DFT results

Within r2SCAN+rVV10, NbHTeS (No. 160) is found to have a volume per atom of 17.5 A^3/atom.
Sc2Fe3Si5 (No. 72) was studied in r²SCAN, where its volume per atom equals 13.7 A^3/atom.
Within r²SCAN, Li2Nb2SeS3 (No. 156) is found to have a volume per atom of 16.4 A^3/atom.
Within r²SCAN, Ca3Pd3TlPb2 (Amm2) is found to have a volume per atom of 23.3 A^3/atom.
Within r²SCAN, La4Pt2Au3 (P-3m1) is found to have a volume per atom of 24.7 A^3/atom.
PdCr6S8 (No. 148) was studied in r²SCAN, where its volume per atom equals 17.9 A^3/atom.
Within r²SCAN, K4NaZn3F12 (No. 229) is found to have a volume per atom of 13.6 A^3/atom.
Cs4GeTe6 (P21/c) was studied in r2SCAN+rVV10, where its volume per atom equals 43.3 A^3/atom.
Within r2SCAN+U, AgCuCrF6 (No. 15) is found to have a volume per atom of 13.7 A^3/atom.
Within r2SCAN+U, V3OF7 (No. 20) is found to have a volume per atom of 13.2 A^3/atom.
Within r2SCAN+rVV10, Cs2CuCrSe4 (Fddd) is found to have a volume per atom of 31.2 A^3/atom.
AgCuO2 (No. 47) was studied in r²SCAN, where its volume per atom equals 12.8 A^3/atom. Experiment gives AgCuO2 (R-3m) a volume of 12.39 Å³/atom (diffraction).